{"compound": "MnCoGe", "space_group": "P63/mmc", "method": "PBEsol+SOC", "average DOS within approximately ±0.4 eV of the Fermi level [states/eV per atom]": 0.793, "largest local magnetic moment (spin contribution) [μ_B]": 2.493, "maximum absolute site-resolved orbital moment m_orb [μ_B]": 0.021, "observed": "ordered moment = 2.4 μB (hexagonal Ni2In-type, for Mn, NMR)"}
{"compound": "TaAuCoCd", "space_group": "I-4m2", "method": "PBEsol", "average DOS within approximately ±0.4 eV of the Fermi level [states/eV per atom]": 0.613, "near-E_F spin polarization [%]": -18.23, "largest local magnetic moment (spin contribution) [μ_B]": 1.031}
{"compound": "hexagonal Gd2O3", "space_group": "P-3m1", "method": "HSE06", "largest local magnetic moment (spin contribution) [μ_B]": 6.844}
{"compound": "Ni3Sb", "space_group": "Pm-3m", "method": "LDA", "average DOS within approximately ±0.4 eV of the Fermi level [states/eV per atom]": 0.783}